Formula & Space group & System & experimental value & Method & Remark & Calculated band gap Eg [eV] \\
\hline
ordered Ge0.5Si2.5N4 & Pm & biaxial ε∥ = +1.5%, (001) plane & - & LDA & - & 3.60 \\
HfZrSi2O8 & Pm & - & - & GGA-PBEsol & - & 4.61 \\
PtS & P4_2/mmc & - & optical gap 0.8 eV (298 K) & GGA-PBEsol & - & 0.46 \\
LiMo3S6 & P-3m1 & at 3 GPa & - & r²SCAN & - & 0.00 \\
AlBN2 & P3m1 & (0001) biaxial strain, ε∥ = -3.6%, ε⊥ = 0 & - & GW (G0W0 from PBE) & - & 5.14 \\
GeSiN2O & Cm & biaxial ε∥ = -1.5%, (001) plane & - & HSE06@PBE & - & 5.13 \\
HfZr2GeO8 & P-4m2 & at a pressure of 10 GPa & - & HSE06@PBE & - & 2.50 \\
spinel CdRh2O4 & - & constrained to the ZnRh2O4 lattice & - & revPBE & - & 0.95 \\
AuGaSSe & P-6m2 & - & - & HSE & - & 0.00 \\
cubic perovskite KPbBr3 & Pm-3m & - & - & HSE06@PBE & - & 2.11 \\
ordered Ga0.25Al0.75N & P-43m & biaxial ε∥ = +1.6%, (001) plane & Ga0.25Al0.75N (alloy, wurtzite, P63mc): band gap 5.25 eV (film, 300 K, deep-UV photoluminescence) & GGA-PBEsol & - & 3.12 \\
wurtzite AlSb & P63mc & - & AlSb (zincblende, F-43m): band gap 1.63 eV & GW (G0W0 from PBE) & - & 1.71 \\
Sc2GaN3 & P-3m1 & - & - & HSE & - & 1.92 \\
BaSrTi2O6 & Amm2 & - & Ba0.5Sr0.5TiO3 (alloy, Pm-3m): optical gap 3.2 eV (film, spin-coated at 8000 rpm on Si, annealed at 850 C, Tauc plot from reflectance) & GGA-PBEsol & - & 1.96 \\
Bi2YLuO6 & P3m1 & - & - & GGA-PBEsol & - & 2.13 \\
ordered Ge0.75Si0.25 & P3m1 & - & - & HSE & - & 0.86 \\
BaAgBi & P6_3/mmc & - & - & HSE & - & 0.00 \\
B20 CoSi & - & biaxial ε∥ = -3%, (001) plane & - & GGA-PBE & - & 0.00 \\
Ge3Si2C3 & Pm & biaxial ε∥ = +0.8%, (100) plane & - & GFN1-xTB (tight binding) & - & 0.00 \\
Hf3Ni2Si3 & Cmcm & (001) biaxial strain, ε∥ = -3%, ε⊥ = 0 & - & GGA-PBEsol & - & 0.00 \\
La5LuO9 & R3 & - & - & LDA & - & 3.82 \\
ordered Sn0.125Si0.875 & Pm & biaxial ε∥ = +1.5%, (100) plane & - & GFN1-xTB (tight binding) & doubtful: so small a gap may close between the k-points & 0.04 \\
Ir & - & at a pressure of 12 GPa & Ir (Fm-3m) at ambient pressure: band gap 0 eV (a metal, no gap) & r²SCAN & - & 0.00 \\
TiSiO4 & P2 & uniaxially strained by -1.5% along [001] & - & r2SCAN+D3(BJ) & - & 4.54 \\
PbSi4C3Ge2 & R3m & - & - & r²SCAN & - & 0.00 \\
tetragonal ZrO2 & - & biaxial ε∥ = +1.5%, (001) plane & unstrained ZrO2 (tetragonal, P42/nmc): band gap 5.8 eV & GW (G0W0 from PBEsol) & - & 5.27 \\
fluorite-type MgF2 & Fm-3m & - & MgF2 (P42/mnm): band gap 12.2 eV & GLLB-SC & - & 11.62 \\
NaFeF3 & Cmcm & ferromagnetic (001) planes stacked antiferromagnetically & - & GGA-PBEsol & - & 0.00 \\
BN & F-43m & - & band gap 6.4 eV (cubic) & TPSS & - & 4.59 \\
Sn4Si4C5Ge3 & Pm & - & - & r²SCAN & - & 0.00 \\
CaSrSn2O6 & P4/mmm & - & - & GGA-PBEsol & - & 1.48 \\
Cd5S2SeTe2 & R3m & biaxial ε∥ = +2%, (0001) plane & - & GGA-PBE & doubtful: so small a gap may close between the k-points & 0.06 \\